Calculated properties

crystal	symmetry	system	experiment	theory	remark	result
C15 LaNi2	Fd-3m	-1.5% biaxial strain parallel to (001)	-	PET-OMAD-S (machine-learned potential)	without LO-TO splitting	highest phonon wavenumber at q = 0 (without LO–TO splitting) 239 cm^-1
Hf4TiN5	I4/mmm	-	-	vdW-DF	-	average DOS within approximately ±0.2 eV of the Fermi level 0.368 states/eV per atom
SnSe	P6_3mc	-	SnSe (orthorhombic layered, Pnma): smallest direct gap = 1.06 eV (single crystal, 300 K, spectroscopic ellipsometry)	GW (G0W0@PBE)	-	computed minimum direct band gap 0.886 eV
CoNi3Si4	Pmc21	+2.4% biaxial strain in the (001) plane, other dimensions held	-	DFT-PBE	-	average DOS within approximately ±0.4 eV of the Fermi level 0.330 states/eV per atom; average in-plane normal stress (+ tensile, − compressive) 7.618 GPa
RhCo3	R-3m	-	-	vdW-DF-cx	doubtful: it includes the strain energy of another functional's geometry	formation energy from the elements 0.1 eV atom⁻¹
Ga3Al2As3Sb2	R3m	-	-	PET-OMat-S (machine-learned potential)	-	mean atomic volume 26 Å³/atom
ZrGeSi2O8	C2	-4.5% biaxial strain in (100), no Poisson relaxation	-	GLLB-SC	-	computed minimum direct band gap 7.854 eV
GeO	Cmc21	at 1 GPa	-	DFT (LDA)	-	effective mass of electrons 0.33 m_0
hexagonal La2O3	-	+1.5% biaxial strain parallel to (0001)	La2O3 (C-form, Ia-3): optical gap = 5.6 eV (film, onset of strong absorption, UV absorption edge)	r2SCANh+D4	-	computed minimum direct band gap 5.197 eV
MnFePtCo5	Pmmm	-	-	DFT (LDA)	-	average DOS within approximately ±0.2 eV of the Fermi level 1.817 states/eV per atom; spin polarisation of the electronic states near the Fermi level 20.99 %; largest local spin magnetic moment μ_spin 2.468 Bohr magnetons
tetragonal γ-LiAlO2	-	+1.6% biaxial strain in (001), no Poisson relaxation	-	DFT-PBE	-	effective mass of electrons 0.46 m_0
CaZnO2	Cmmm	-	-	DFT (LDA)	-	harmonic mean of the directional hole effective masses 3.639 m_0
Bi2Se2ICl	Pmn2_1	-	-	PBE+D3(BJ)	-	harmonic mean of the directional hole effective masses 0.743 m_0
Na2HCl	R-3m	+1% biaxial strain parallel to (10-10)	-	PBEsol+D3(BJ)	-	E_strained − E_unstrained 0.606 meV atom⁻¹; average in-plane normal stress (+ tensile, − compressive) 0.495 GPa
Sn4S3Te5	Pm	on the lattice of W4S3Te5	-	DFT (r2SCAN)	-	computed bandgap 0.0 eV
LaFeO3	Pnma	+2.25% biaxial strain in the (010) plane	LaFeO3 (orthorhombic perovskite, Pnma): a = 5.563, b = 7.843, c = 5.552 Å (Pnma setting, powder XRD, on the paper's own axes); unstrained LaFeO3 (orthorhombic, Pnma): density = 6.63 g/cm³	DFT-PBEsol	-	a-axis length 5.508 Å; length of lattice vector b 7.497 Å; cell parameter along the c axis 5.570 Å; density 7.010 g/cm^3; mean distance to the closest neighbouring atom 2.045 Å; shortest center-to-vertex distance in the Fe coordination polyhedron 1.909 Å
SnO2	C2	+2% biaxial strain parallel to (001)	-	rigid-ion Morse (force field)	-	E_strained − E_unstrained 3.472 meV atom⁻¹; average in-plane normal stress (+ tensile, − compressive) 0.882 GPa
InAlP2	P3m1	-	-	DFT-PBEsol	-	mean atomic volume 23 Å³/atom
Nb2WCN2	Pm	-	-	SevenNet-l3i5 (machine-learned potential)	-	isotropic shear modulus μ (Hill approximation) 76.53 GPa; Hill Young's modulus EH 210.0 GPa; Poisson's ratio (Voigt–Reuss–Hill average) 0.372; speed of sound (longitudinal, polycrystalline) 6.205 km/s; transverse sound velocity vt of the polycrystalline aggregate 2.802 km/s; Debye temperature derived from elastic moduli 415.2 K
HgI2	-	free-standing 2D crystal	-	DFT-PBEsol	-	effective mass of electrons 0.43 m_0
2H-WSe2	-	-1.2% biaxial strain parallel to (0001)	unstrained WSe2 (P63/mmc): volume = 20.26 Å³/atom (diffraction)	vdW-DF-C09	-	mean atomic volume 20 Å³/atom
SiSn	P63mc	-	-	DFT-PBE	-	mean atomic volume 28 Å³/atom
InGaSeTe	P-3m1	+2% biaxial strain parallel to (0001)	-	PBE+D3(BJ)	without LO-TO splitting	highest phonon wavenumber at q = 0 (without LO–TO splitting) 239 cm^-1
wurtzite GaP	P6_3mc	+2% biaxial strain parallel to (10-10)	unstrained GaP (F-43m): highest zone-centre phonon = 364.2 cm⁻¹ (far-infrared ellipsometry)	DFT-PBEsol	without LO-TO splitting	highest phonon wavenumber at q = 0 (without LO–TO splitting) 350 cm^-1